{"compound": "FeSnSi2", "space_group": "Cmcm, #63", "method": "revTPSS", "near-Fermi-level density of states (DOS, window half-width ≈ 0.2 eV) [states/eV per atom]": 0.439}
{"compound": "YB6", "space_group": "Pm-3m, #221", "system": "+2% biaxial strain in the (110) plane, other dimensions held", "method": "DFT (PBEsol)", "calculated energy gap [eV]": 0.00}
{"compound": "HfGeN2O", "space_group": "Cc, #9", "method": "HSE06 hybrid DFT", "electron effective mass m* [m_e]": 0.58}
{"compound": "Sn2VSe4Te2", "space_group": "P3m1, #156", "method": "PET-OMAD-S (machine-learned potential)", "remark": "doubtful: it includes the strain energy of another functional's geometry", "ΔEf [eV atom⁻¹]": -0.18}
{"compound": "Y2Al3", "space_group": "Cmcm, #63", "method": "HSE06 hybrid DFT", "near-Fermi-level density of states (DOS, window half-width ≈ 0.2 eV) [states/eV per atom]": 0.649}
{"compound": "Y4Ir3Au", "space_group": "P4/mmm, #123", "method": "PET-OMat-S (machine-learned potential)", "compression modulus [GPa]": 113}
{"compound": "Pt4Cu3", "space_group": "R3, #146", "method": "PET-MAD-S 1.6 (machine-learned potential)", "ΔEf [eV atom⁻¹]": -0.12}
{"compound": "K4CdCl6", "space_group": "R-3c, #167", "method": "DFT (PBEsol)", "volume [Å³ per atom]": 28.0, "expt.": "volume = 27.64 Å³/atom (diffraction)"}
{"compound": "MgSiO3", "space_group": "Pbca, #61", "method": "DFT (PBEsol)", "lowest optical phonon frequency at Γ (imaginary shown as negative) [cm⁻¹]": 81.11, "mean electronic dielectric constant ε∞": 2.922, "orientationally averaged refractive index in the long-wavelength limit": 1.710, "expt.": "electronic permittivity = 2.69 (along b, 60 K, polarised infrared reflectance), refractive index = 1.67 (enstatite, single crystal, at 589 nm, mean index, natural gem mineral)"}
{"compound": "La2CuO4", "space_group": "Cmce", "method": "r2SCAN meta-GGA", "volume [Å³ per atom]": 13.6, "expt.": "volume = 13.63 Å³/atom (diffraction)"}
{"compound": "Ca3In3Sn2VO14", "space_group": "P321, #150", "method": "DFT (PBEsol)", "ΔEf [eV atom⁻¹]": -2.06}
{"compound": "Cu3Au-type Pt3Sn", "system": "+2% uniaxial strain along [111], other dimensions held", "method": "PET-OMAD-S (machine-learned potential)", "total energy per atom referenced to zero strain [meV atom⁻¹]": 5.735, "applied uniaxial stress (σ > 0 for tension) [GPa]": 5.503}
{"compound": "V2SnO6", "space_group": "C2/c, #15", "method": "DFT (PBEsol)", "volume [Å³ per atom]": 11.2}
{"compound": "γ′-AlCo3", "method": "DFT-LDA", "magnetic moment per atom [μ_B/atom]": 0.86}
{"compound": "Sr4Te3S", "space_group": "Pm-3m, #221", "system": "+2% uniaxial strain along [001], other dimensions held", "method": "r2SCAN meta-GGA", "calculated energy gap [eV]": 2.31}
{"compound": "Nb3Ni2", "space_group": "P63/mmc, #194", "system": "+1.12% shear strain between [11-20] and [0001]", "method": "vdW-DF2", "near-Fermi-level density of states (DOS, window half-width ≈ 0.2 eV) [states/eV per atom]": 1.280}
{"compound": "HfTaO4", "space_group": "P-421m", "method": "HSE06 hybrid DFT", "calculated energy gap [eV]": 0.00}
{"compound": "C18H14O2Se2", "space_group": "P-1", "system": "-0.75% biaxial strain in the (010) plane", "method": "HSE06+D3(BJ)", "remark": "doubtful", "electron effective mass m* [m_e]": 1.10}
{"compound": "Ta2Ag9Ni", "space_group": "P4/mmm, #123", "method": "r2SCAN meta-GGA", "remark": "doubtful", "magnetic moment per atom [μ_B/atom]": 0.36}
{"compound": "Ag9Al5Ga", "space_group": "R3, #146", "method": "r2SCAN meta-GGA", "remark": "doubtful", "near-Fermi-level density of states (DOS, window half-width ≈ 0.4 eV) [states/eV per atom]": 0.252}
{"compound": "KTl3I4", "space_group": "Cmmm, #65", "method": "SevenNet-0 (machine-learned potential)", "compression modulus [GPa]": 13}
{"compound": "Ag4Zn2TiGeS8", "space_group": "C2, #5", "system": "on the lattice of Ag4Zn2TiGeSe8", "method": "DFT (PBEsol)", "calculated energy gap [eV]": 0.91}
{"compound": "SrPbSSe", "space_group": "R3m", "system": "on the lattice of SrCaSSe", "method": "B1WC", "calculated energy gap [eV]": 2.25}
{"compound": "Y6P3As2Bi", "space_group": "C2/m, #12", "system": "on the lattice of La6P3As2Bi", "method": "DFT (PBEsol)", "near-Fermi-level density of states (DOS, window half-width ≈ 0.4 eV) [states/eV per atom]": 0.149}
{"compound": "Cs2SnO2", "space_group": "P-1", "method": "r2SCAN meta-GGA", "volume [Å³ per atom]": 28.4}
{"compound": "Ba2MnP2O8", "space_group": "C2/m, #12", "method": "DFT (PBEsol)", "magnetic moment per atom [μ_B/atom]": 0.38}
{"compound": "half-Heusler TiNiGe", "space_group": "F-43m", "method": "DFT (PBEsol)", "second-order elastic constant C44 [GPa]": 99.94, "Voigt-Reuss-Hill Poisson ratio ν_VRH": 0.263, "vL (polycrystal) [km s⁻¹]": 6.422, "aggregate shear-wave velocity VS [km s⁻¹]": 3.644, "θD^el [K]": 493.9}
{"compound": "Nb2AlN", "space_group": "P63/mmc, #194", "system": "-1.2% biaxial strain in the (10-10) plane", "method": "HSE06 hybrid DFT", "calculated energy gap [eV]": 0.00}
{"compound": "PuIr2Si2", "space_group": "P4/nmm", "method": "MS-PBEl", "remark": "not the ground state", "near-Fermi-level density of states (DOS, window half-width ≈ 0.2 eV) [states/eV per atom]": 2.097, "spin polarization P close to the Fermi level [%]": 77.82, "highest spin moment of any atom [μ_B]": 4.934}
{"compound": "Mn5Pt", "space_group": "P-62m, #189", "method": "OFR2", "volume [Å³ per atom]": 11.1}
{"compound": "H4PbNCl3", "space_group": "R3, #146", "method": "SCAN+rVV10", "calculated energy gap [eV]": 2.89}
{"compound": "ScAuIn5", "space_group": "P4/mmm, #123", "method": "r²SCAN+D3(BJ)-ATM", "near-Fermi-level density of states (DOS, window half-width ≈ 0.2 eV) [states/eV per atom]": 0.389}